First-principles data

KCoFeS2 in I-4m2 / DFT (r2SCAN) / cell volume per atom: 18.7 Å³/atom
CdMn3O6 in R-3 / r2SCAN+U / cell volume per atom: 10.8 Å³/atom
ThU3S4 in Pm-3m / DFT (r2SCAN) / cell volume per atom: 22.6 Å³/atom
monoclinic NaSbS2 / rev-vdW-DF2 / cell volume per atom: 23.8 Å³/atom [expt.: NaSbS2 (P-1): volume = 23.95 Å³/atom (diffraction)]
GdIr4B4 in P4_2/n / DFT (r2SCAN) / cell volume per atom: 12.8 Å³/atom
TlAgTe2 in I-4m2 / DFT (PBE) / cell volume per atom: 33.6 Å³/atom [expt.: volume = 29.23 Å³/atom (diffraction)]
Cs2PtAu2(CN)4 in C2/m / r2SCANh / cell volume per atom: 24.0 Å³/atom
Zr3Cu8P7 in R-3m / DFT (r2SCAN) / cell volume per atom: 15.1 Å³/atom
Cs3MgMn2Cl9 in R3m / r2SCAN+U+rVV10 / cell volume per atom: 27.2 Å³/atom
PdSe2Br6 in P-1 / r2SCAN+rVV10 / cell volume per atom: 30.2 Å³/atom
Li5Mg3Pt8 in Pm-3m / DFT (r2SCAN) / cell volume per atom: 13.7 Å³/atom
Na4Mn3Si2O9 in P-62m / r2SCAN+U / cell volume per atom: 14.7 Å³/atom
Ir2HfAl in I4/mmm / DFT (r2SCAN) / cell volume per atom: 15.6 Å³/atom
Ba2AuAlGe2 in Pmma / DFT (PBE) / cell volume per atom: 28.9 Å³/atom
Ca2AgGa in Fm-3m / DFT (r2SCAN) / cell volume per atom: 24.7 Å³/atom
YReSi in P-62m / DFT (r2SCAN) / cell volume per atom: 18.1 Å³/atom
K2Zn3S4 in Ibam / DFT (PBE) / cell volume per atom: 23.6 Å³/atom
ThHfN2H2 in I-42d / r2SCANh / cell volume per atom: 12.2 Å³/atom
Lu2Co2Sn in P4/mbm / DFT (r2SCAN) / cell volume per atom: 18.9 Å³/atom
RbTlPb2Se6 in P1 / DFT (r2SCAN) / cell volume per atom: 33.9 Å³/atom
Na2H(OH) in P2/m / DFT (PBE) / cell volume per atom: 14.2 Å³/atom
LuBiSe3 in P21/m / r2SCAN+rVV10 / cell volume per atom: 28.5 Å³/atom
BaNiC2 in P4/mmm / r2SCAN+rVV10 / cell volume per atom: 20.9 Å³/atom
GeSbAsTe in R3m / vdW-DF3-opt2 / cell volume per atom: 26.9 Å³/atom
Tl2SiAs2 in Ibam / r2SCAN+rVV10 / cell volume per atom: 26.9 Å³/atom
PbTcO3 in R-3c / DFT (r2SCAN) / cell volume per atom: 12.6 Å³/atom
NaCo2(SeO4)2(OH)2 in P-1 / r2SCAN+U / cell volume per atom: 11.2 Å³/atom
CsLiTl2F6 in F-43m / DFT (r2SCAN) / cell volume per atom: 16.1 Å³/atom
Na2LiAlH6 in Fm-3m / DFT (r2SCAN) / cell volume per atom: 9.7 Å³/atom
Li3Ir in Fm-3m / DFT (r2SCAN) / cell volume per atom: 13.0 Å³/atom
VCr2C2 in Cmcm / DFT (PBE) / cell volume per atom: 9.2 Å³/atom [expt.: volume = 9.27 Å³/atom (diffraction)]
Co3MnO6 in R3 / r2SCAN+U / cell volume per atom: 9.4 Å³/atom